RuSi2 (space group Fm-3m)
functional: rSCAN
V/N: 15.0 Å3/atom

orthorhombic GaAlAsBi (space group #31)
functional: r2SCAN+rVV10
V/N: 26.9 Å3/atom

cubic Np-Sn compound NpSn3 (space group #221)
functional: DFT (PBEsol)
V/N: 23.8 Å3/atom
experiment: volume = 24.77 Å³/atom (diffraction)

tetragonal silver gallium telluride AgGaTe2 (space group #140)
functional: PET-MAD-S 1.6 (machine-learned potential)
V/N: 26.5 Å3/atom
experiment: AgGaTe2 (I-42d): volume = 29.51 Å³/atom (diffraction)